{"compound": "BaAu2Ga", "space_group": "No. 166", "method": "PBEsol", "remark": "without LO-TO splitting", "top zone-centre optical mode [1/cm]": 166}
{"compound": "InGaS2", "space_group": "Cm", "method": "rev-vdW-DF2", "remark": "without LO-TO splitting", "top zone-centre optical mode [1/cm]": 314}
{"compound": "LaAg2InO4", "space_group": "No. 164", "method": "SevenNet-0 (machine-learned potential)", "remark": "without LO-TO splitting", "top zone-centre optical mode [1/cm]": 590}
{"compound": "SrMgCu2Zn2", "space_group": "No. 164", "method": "PET-OMat-S (machine-learned potential)", "remark": "without LO-TO splitting", "top zone-centre optical mode [1/cm]": 238}
{"compound": "SnHfSi2O8", "space_group": "No. 35", "method": "PET-MAD-S 1.6 (machine-learned potential)", "remark": "without LO-TO splitting", "top zone-centre optical mode [1/cm]": 890}
{"compound": "CoRh4Ti5", "space_group": "No. 123", "method": "r²SCAN", "remark": "without LO-TO splitting", "top zone-centre optical mode [1/cm]": 298}
{"compound": "Ni5Sn", "space_group": "C2/m", "method": "PET-OMat-S (machine-learned potential)", "remark": "without LO-TO splitting", "top zone-centre optical mode [1/cm]": 278}
{"compound": "CsCdP", "space_group": "No. 194", "method": "vdW-DF", "remark": "without LO-TO splitting", "top zone-centre optical mode [1/cm]": 235}
{"compound": "Al4NP3", "space_group": "R3m", "method": "PET-OMAD-S (machine-learned potential)", "remark": "without LO-TO splitting", "top zone-centre optical mode [1/cm]": 677}
{"compound": "Au2InGaTe4", "space_group": "No. 121", "method": "vdW-DF2", "remark": "without LO-TO splitting", "top zone-centre optical mode [1/cm]": 163}
{"compound": "ZnCrF6", "space_group": "No. 148", "system": "uniaxial strain ∥ [0001]: +2.4%", "method": "GAM", "remark": "without LO-TO splitting", "top zone-centre optical mode [1/cm]": 583}
{"compound": "BeHg2MgTe4", "space_group": "I-4", "method": "PBEsol", "remark": "without LO-TO splitting", "top zone-centre optical mode [1/cm]": 437}
{"compound": "Bi2Br4ICl", "space_group": "No. 8", "method": "LDA", "remark": "without LO-TO splitting", "top zone-centre optical mode [1/cm]": 208}
{"compound": "zinc-blende BP", "space_group": "F-43m", "method": "PBEsol", "remark": "without LO-TO splitting", "top zone-centre optical mode [1/cm]": 812, "expt.": "highest zone-centre phonon = 794 cm⁻¹ (zinc blende, 300 K, Raman scattering)"}
{"compound": "LiY2AuO2Te2", "space_group": "No. 115", "method": "MACE-MPA-0 (machine-learned potential)", "remark": "without LO-TO splitting", "top zone-centre optical mode [1/cm]": 423}
{"compound": "wurtzite CdTe", "space_group": "No. 186", "system": "+3% biaxial strain parallel to (11-20), zero out-of-plane strain", "method": "PBEsol+D3(BJ)", "remark": "without LO-TO splitting", "top zone-centre optical mode [1/cm]": 143, "expt.": "unstrained CdTe (F-43m): highest zone-centre phonon = 141 cm⁻¹ (Raman scattering)"}
{"compound": "Ba2BiNbO6", "space_group": "No. 12", "method": "r²SCAN", "remark": "without LO-TO splitting", "top zone-centre optical mode [1/cm]": 751}
{"compound": "CuIn4Sb4S", "space_group": "No. 160", "method": "r²SCAN", "remark": "without LO-TO splitting", "top zone-centre optical mode [1/cm]": 307}
{"compound": "Cl3F", "space_group": "No. 36", "system": "6 GPa", "method": "PBEsol+D3", "remark": "without LO-TO splitting", "top zone-centre optical mode [1/cm]": 462}
{"compound": "Ba2LaTaO6", "space_group": "No. 148", "system": "(10-10) plane strained biaxially by +1.2%", "method": "MACE-MPA-0 (machine-learned potential)", "remark": "without LO-TO splitting", "top zone-centre optical mode [1/cm]": 729}
{"compound": "Ti3InB", "space_group": "No. 221", "method": "LDA", "remark": "without LO-TO splitting", "top zone-centre optical mode [1/cm]": 704}
{"compound": "Tl2ICl", "space_group": "No. 38", "system": "(001) plane strained biaxially by -1%", "method": "r²SCAN+rVV10", "remark": "without LO-TO splitting", "top zone-centre optical mode [1/cm]": 99}
{"compound": "NbV2C2", "space_group": "No. 166", "method": "MACE-MPA-0 (machine-learned potential)", "remark": "without LO-TO splitting", "top zone-centre optical mode [1/cm]": 544}
{"compound": "BiAlF6", "space_group": "No. 148", "system": "8 GPa", "method": "r²SCAN", "remark": "without LO-TO splitting", "top zone-centre optical mode [1/cm]": 612}
{"compound": "ZrWO4", "space_group": "No. 7", "method": "PBEsol", "remark": "without LO-TO splitting", "top zone-centre optical mode [1/cm]": 694}
{"compound": "Cs2SrS2O8", "space_group": "No. 166", "method": "PBEsol", "remark": "without LO-TO splitting", "top zone-centre optical mode [1/cm]": 1140}
{"compound": "CuAu-ordered CuAlSe2", "system": "uniaxial strain ∥ [110]: +1.6%", "method": "rVV10", "remark": "without LO-TO splitting", "top zone-centre optical mode [1/cm]": 352}
{"compound": "MgNi2Ga", "space_group": "No. 123", "system": "lattice fixed to that of MgPt2Ga", "method": "r²SCAN", "remark": "without LO-TO splitting", "top zone-centre optical mode [1/cm]": 272}
{"compound": "Mg5S4Se", "space_group": "No. 12", "method": "r²SCAN", "remark": "without LO-TO splitting", "top zone-centre optical mode [1/cm]": 321}
{"compound": "chalcopyrite MgSiN2", "system": "uniaxial strain ∥ [110]: +3%", "method": "PBEsol", "remark": "without LO-TO splitting", "top zone-centre optical mode [1/cm]": 860, "expt.": "unstrained MgSiN2 (wurtzite-derived orthorhombic, Pna21): highest zone-centre phonon = 1026 cm⁻¹ (powder, Raman)"}
{"compound": "Ba3MgO", "space_group": "Pm-3m", "system": "-1% biaxial strain in the (001) plane", "method": "LDA", "remark": "without LO-TO splitting", "top zone-centre optical mode [1/cm]": 175}
{"compound": "Mg2Cd3ZnSe6", "space_group": "No. 115", "method": "r²SCAN", "remark": "without LO-TO splitting", "top zone-centre optical mode [1/cm]": 326}